Computed values

crystal & space group & system & method & remark & result & experimental value \\
\hline
Mo$_2$SeTe$_3$ & #156 & biaxially strained by +1.5% in the (0001) plane & CHGNet 0.3.0+D3(BJ) (machine-learned potential) & - & energy relative to the unstrained cell 5.301 meV/atom; mean in-plane stress, positive in tension 2.220 GPa & - \\
In$_4$Se$_3$S & #156 & P3m1 site ordering, fraction of unlike pairs = 0% & LDA & doubtful: it includes the strain energy of another functional's geometry & formation energy -0.50 eV/atom & - \\
Mg$_2$CdZn$_5$O$_8$ & #8 & biaxially strained by +1% in the (001) plane & MACE-MPA-0 (machine-learned potential) & - & volume 13.0 Å³/atom & - \\
trigonal LiNbO$_3$ & - & initial symmetry R3c & SevenNet-l3i5+D3(BJ) (machine-learned potential) & - & volume 10.8 Å³/atom & volume 10.62 Å³/atom (293 K, diffraction) \\